Computed values

| compound | symmetry | case | lab value | method | result |
|---|---|---|---|---|---|
| Bi2Se2Te | R3m | free-standing 2D crystal, 1L nanosheet | bulk Bi2Se2Te (alloy, R-3m): band gap = 0.25 eV (ARPES at 10-80 K) | HISS | computed direct gap E_g,dir 1.904 eV; direction-averaged hole mass m_h (harmonic mean) 0.384 m0 |
| SnPtO4 | I41md | (110) surface, 9.3 Å film | - | HSE06 | computed direct gap E_g,dir 1.955 eV |
| barium bismuth iodide (Ba2BiI) | R-3m | (11-20) face, 12.6 Å thick film | - | HSE06 | computed direct gap E_g,dir 1.157 eV |
| rubidium potassium niobium oxide (RbK2NbO4) | I-42m | (100) face, 14.8 Å thick film | - | HSE06 | computed direct gap E_g,dir 4.235 eV |
| B-Ta2O5 | - | (001) face, 13.4 Å thick film | bulk Ta2O5 (Amm2): band gap = 4.0 eV (powder, diffuse reflectance) | HSEsol | computed direct gap E_g,dir 4.322 eV |
| YAlCO | P63mc | - | - | N12-SX | computed direct gap E_g,dir 3.156 eV |
| Ge2Si | C2 | (001) surface, 12.1 Å film, hydrogen-capped | - | SG4 | computed direct gap E_g,dir 1.394 eV |
| Ba4P2O | Cmce | - | - | HSE06 | computed direct gap E_g,dir 1.623 eV |
| potassium thallium chloride (KTlCl2) | R3m | (11-20) face, 6.5 Å thick film | - | HSE06 | computed direct gap E_g,dir 4.715 eV |
| MgCd3STe3 | R3m | - | - | HSE06 | computed direct gap E_g,dir 1.343 eV |
| alpha-ThCl4 | - | - | - | HISS+SOC | computed direct gap E_g,dir 6.205 eV |
| ZnAg2SiO4 | I-4 | (100) face, 9.9 Å thick film | - | HSE06 | computed direct gap E_g,dir 2.461 eV |
| BaSF | C2/m | (100) face, 5.9 Å thick film | bulk BaSF (C2/m): band gap = 2.7 eV (optical reflectance) | HSE12s | computed direct gap E_g,dir 2.872 eV |
| zinc blende ZnPo | - | (110) face, 20.0 Å thick film | - | optB86b-vdW | computed direct gap E_g,dir 0.276 eV |
| sodium fluoride (NaF3) | R-3m | (11-20) face, 5.6 Å thick film | - | r²SCAN | computed direct gap E_g,dir 2.396 eV |
| gold gallium sulfide (AuGaS2) | Cc | (010) face, 16.8 Å thick film | - | EV93 | computed direct gap E_g,dir 1.943 eV |
| lanthanum copper oxide (LaCuO3) | Pbcm | - | - | HISS | computed direct gap E_g,dir 3.302 eV |
| hexagonal La2O3 | P-3m1 | - | La2O3 (C-form, Ia-3): optical gap = 5.6 eV (film, onset of strong absorption, UV absorption edge) | HSE06 | computed direct gap E_g,dir 5.438 eV |
| Cs2HgSnTe4 | I-42m | (100) surface, 4.5 Å film | - | HSE06 | computed direct gap E_g,dir 2.252 eV |
| Mg2Zn3SSe4 | R3m | (11-20) surface, 4.0 Å film | - | EV93 | computed direct gap E_g,dir 2.591 eV |
| Ga5P4Sb | Cm | (010) face, 7.9 Å thick film | - | HSE12 | computed direct gap E_g,dir 2.271 eV |
| indium gallium phosphide (In2Ga3P5) | I-4m2 | (100) face, 7.9 Å thick film | Ga0.6In0.4P (alloy, F-43m): band gap = 1.85 eV (approximate; 30-35 nm film made by In ion implantation of GaP(111) and annealing) | HSEsol+SOC | computed direct gap E_g,dir 2.061 eV |
| magnesium cadmium zinc sulfide (MgCdZnS3) | P6_3mc | (10-10) face, 6.9 Å thick film | - | HSE03 | computed direct gap E_g,dir 1.117 eV |
| yttrium oxide (Y2O3) | - | thin film exposing the (001) face, approximately 13 Å thick, with Sc on the outermost Y sites | - | HSE06 | computed direct gap E_g,dir 4.959 eV |
| hafnium titanium selenide (Hf2TiSe6) | P-31m | free-standing 2D crystal, 1L nanosheet | - | HSE06+D3 | computed direct gap E_g,dir 1.448 eV |
| HfPt3Se8 | C2/m | sheet, 2 layers | - | rVV10 | computed direct gap E_g,dir 0.581 eV |
| LaAsP | P21/c | (001) surface, 10.1 Å film | - | HLE17 | computed direct gap E_g,dir 0.519 eV |
| rubidium silver niobium selenide (Rb2AgNbSe4) | Fddd | (100) face, 6.0 Å thick film | - | HSE06 | computed direct gap E_g,dir 1.057 eV |
| VTe2H | R3m | free-standing 2D crystal, thickness of 3 layers | - | HSE06+D3 | computed direct gap E_g,dir 1.885 eV; direction-averaged hole mass m_h (harmonic mean) 0.325 m0 |
| LiHTe | Pmc2_1 | (110) face, 11.2 Å thick film | - | HSE06 | computed direct gap E_g,dir 3.257 eV |
| Al2Ga2P3As | P3m1 | (11-20) face, 5.8 Å thick film | - | r²SCAN+D4 | computed direct gap E_g,dir 1.459 eV |
| BeSiSb2 | I-42d | (110) surface, 10.2 Å film | - | HSE06 | computed direct gap E_g,dir 1.100 eV |